Simulation summary

| compound | symmetry | case | method | remark | result | lab value |
|---|---|---|---|---|---|---|
| SnHgPb<sub>3</sub>S<sub>5</sub> | I4mm | - | DFT-PBE | - | theoretical band gap E<sub>g</sub> 0.00 eV | - |
| CuLiB<sub>2</sub>C<sub>2</sub> | Imm2 | - | PET-OMAD-S (machine-learned potential) | without LO-TO splitting | highest-frequency Γ mode without LO–TO splitting 1123 cm⁻¹ | - |
| PdNiGe2 | Pmn21 | +1.2% uniaxial strain along [010] | DFT-PBE | - | electronic density of states near the Fermi level (within about 0.2 eV) 0.310 states/eV per atom | - |
| matlockite-type BaFCl | P4/nmm | - | PW91 | - | atomic volume 23.9 Å³ per atom | volume = 23.25 Å³/atom (diffraction) |